Compound	Space group	Case	Functional	Result	measured
ScGa2AlO6	Cm	-	DFT (PBEsol)	lattice constant a 10.95 Å; lattice constant b 3.003 Å; lattice constant c 6.476 Å; density 4.982 g/cm³; mean distance to the nearest neighbour 1.900 Å; β of the conventional cell 105.7 °	-
Ta3V3GaGe	R3	-	DFT (PBEsol)	lattice constant a 7.022 Å; lattice constant c 8.453 Å; density 11.56 g/cm³; mean distance to the nearest neighbour 2.529 Å; shortest distance from Ga to its first shell of neighbours 2.739 Å; longest distance from Ga to its first shell of neighbours 2.808 Å	-
CsW2CrO7	P21	-	PBE+U	lattice constant a 5.328 Å; lattice constant b 5.551 Å; lattice constant c 11.07 Å; β of the conventional cell 90.00 °	-
Sn2CTe6	C222	-	DFT (PBE)	lattice constant a 7.181 Å; lattice constant b 14.40 Å; lattice constant c 7.808 Å; density 4.174 g/cm³; mean distance to the nearest neighbour 2.495 Å; shortest distance from Te to its first shell of neighbours 2.224 Å	-
α-Pt2Si	-	-	DFT (PBE)	lattice constant a 3.968 Å; lattice constant c 6.021 Å; density 14.65 g/cm³; mean distance to the nearest neighbour 2.490 Å	a = 3.948, c = 5.963 Å (diffraction), density 16.268 g/cm³ (X-ray)
RuFeAl2	P4/mmm	-	DFT (PBEsol)	lattice constant a 2.926 Å; lattice constant c 5.812 Å; density 7.038 g/cm³; mean distance to the nearest neighbour 2.515 Å	-
HfV3Si8	Amm2	-	DFT (PBEsol)	lattice constant a 7.147 Å; lattice constant b 3.466 Å; lattice constant c 13.12 Å; density 5.683 g/cm³; mean distance to the nearest neighbour 2.460 Å; shortest distance from Hf to its first shell of neighbours 2.630 Å	-
ordered AlP0.5As0.5	P3m1	+2% biaxial strain in the (0001) plane	DFT (LDA)	lattice constant a 3.989 Å; lattice constant c 18.95 Å; density 3.049 g/cm³; mean distance to the nearest neighbour 2.392 Å; shortest distance from Al to its first shell of neighbours 2.356 Å; longest distance from Al to its first shell of neighbours 2.442 Å	-
ilmenite-type ZnGeO3	R-3	at 4.5 GPa	DFT (PBEsol)	lattice constant a 4.961 Å; lattice constant c 13.68 Å; density 6.359 g/cm³; mean distance to the nearest neighbour 1.897 Å	ZnGeO3 (ilmenite type, high-pressure phase, R-3): a = 4.957, c = 13.86 Å
Nd2CrB4	Ibam	-	DFT (PBE)	lattice constant a 8.282 Å; lattice constant b 10.73 Å; lattice constant c 5.385 Å	-
YSc3O6	R3	+2.4% uniaxial strain along [0001]	DFT (PBEsol)	lattice constant a 5.460 Å; lattice constant c 14.79 Å; density 4.170 g/cm³; mean distance to the nearest neighbour 2.101 Å; shortest distance from Y to its first shell of neighbours 2.180 Å; longest distance from Y to its first shell of neighbours 2.409 Å	-
W2MoO9	Cmmm	-1.5% biaxial strain in the (010) plane	DFT (PBEsol)	lattice constant a 7.296 Å; lattice constant b 12.86 Å; lattice constant c 3.746 Å; density 5.742 g/cm³; mean distance to the nearest neighbour 1.883 Å; shortest distance from O to its first shell of neighbours 1.873 Å	-
4H-SiC	P63mc	at 5 GPa	DFT (PBE)	lattice constant a 3.071 Å; lattice constant c 10.05 Å; density 3.244 g/cm³; mean distance to the nearest neighbour 1.880 Å; shortest distance from Si to its first shell of neighbours 1.879 Å; longest distance from Si to its first shell of neighbours 1.890 Å	SiC (4-layer polytype, P63mc) at ambient pressure: density 3.2 g/cm³ (ceramic, sintered, mixed 4H/6H, powder with 1.69 wt% O); SiC (4H, P63mc) at ambient pressure: a = 3.08 Å (may contain about 1 at% Al, X-ray diffraction)
ordered Hf0.25Ti0.75Si	Pmmm	+0.5% biaxial strain in the (001) plane	DFT (PBE)	lattice constant a 3.728 Å; lattice constant b 4.350 Å; lattice constant c 7.619 Å; density 5.838 g/cm³; mean distance to the nearest neighbour 2.646 Å; shortest distance from Hf to its first shell of neighbours 2.715 Å	-
AuTe2I	Pmma	-2.4% uniaxial strain along [010]	DFT (r2SCAN)	lattice constant a 13.10 Å; lattice constant b 3.993 Å; lattice constant c 4.843 Å; density 7.593 g/cm³; mean distance to the nearest neighbour 2.882 Å; shortest distance from Au to its first shell of neighbours 2.696 Å	AuTe2I (Pmma): a = 12.579, b = 4.056, c = 4.741 Å (diffraction, on the paper's own axes)
berthierite (FeSb2S4)	-	-1.2% biaxial strain in the (001) plane	DFT (r2SCAN)	lattice constant a 11.16 Å; lattice constant b 3.600 Å; lattice constant c 13.99 Å; density 5.052 g/cm³; mean distance to the nearest neighbour 2.361 Å; shortest distance from Fe to its first shell of neighbours 2.250 Å	FeSb2S4 (Pnma): a = 11.401, b = 3.758, c = 14.148 Å (diffraction, on the paper's own axes); unstrained FeSb2S4 (berthierite, Pnma): density 4.64 g/cm³
GaBNAs	P3m1	at 1 GPa	rev-vdW-DF2	lattice constant a 2.649 Å; lattice constant c 9.133 Å; density 5.069 g/cm³; mean distance to the nearest neighbour 2.090 Å; shortest distance from Ga to its first shell of neighbours 2.649 Å; longest distance from Ga to its first shell of neighbours 2.899 Å	-
Ga2AlBP4	Pm	-1.5% biaxial strain in the (001) plane	DFT (PBEsol)	lattice constant a 6.009 Å; lattice constant b 3.599 Å; lattice constant c 6.450 Å; density 3.585 g/cm³; mean distance to the nearest neighbour 2.153 Å; shortest distance from Al to its first shell of neighbours 2.296 Å	-
ordered ZnS0.5Te0.5	P-4m2	-0.75% biaxial strain in the (110) plane	DFT (PBE)	lattice constant a 4.123 Å; lattice constant c 5.754 Å; density 4.931 g/cm³; mean distance to the nearest neighbour 2.467 Å; shortest distance from Zn to its first shell of neighbours 2.416 Å; longest distance from Zn to its first shell of neighbours 2.620 Å	-
HfV3O8	Pmmm	-	DFT (PBEsol)	lattice constant a 2.958 Å; lattice constant b 6.530 Å; lattice constant c 6.548 Å; density 6.031 g/cm³; mean distance to the nearest neighbour 1.936 Å; shortest distance from V to its first shell of neighbours 1.887 Å	-
Ti3Nb	Imm2	-	DFT (PBE)	lattice constant a 2.819 Å; lattice constant b 9.443 Å; lattice constant c 5.270 Å; density 5.599 g/cm³; mean distance to the nearest neighbour 2.756 Å; shortest distance from Ti to its first shell of neighbours 2.739 Å	-
VTaSe4	Cmmm	+0.75% uniaxial strain along [001]	DFT (PBE)	lattice constant a 8.642 Å; lattice constant b 8.844 Å; lattice constant c 3.598 Å; density 6.615 g/cm³; mean distance to the nearest neighbour 2.518 Å; shortest distance from V to its first shell of neighbours 2.479 Å	-
CoPtNi2Si4	Pm	-1.2% biaxial strain in the (001) plane	DFT (r2SCAN)	lattice constant a 5.117 Å; lattice constant b 3.328 Å; lattice constant c 5.845 Å; density 8.070 g/cm³; mean distance to the nearest neighbour 2.286 Å; shortest distance from Co to its first shell of neighbours 2.276 Å	-
Ti2CO2	I-4m2	-1.2% biaxial strain in the (110) plane	PBE+D3(BJ)	lattice constant a 3.271 Å; lattice constant c 11.57 Å; density 3.751 g/cm³; mean distance to the nearest neighbour 1.879 Å; shortest distance from Ti to its first shell of neighbours 1.839 Å; longest distance from Ti to its first shell of neighbours 2.038 Å	-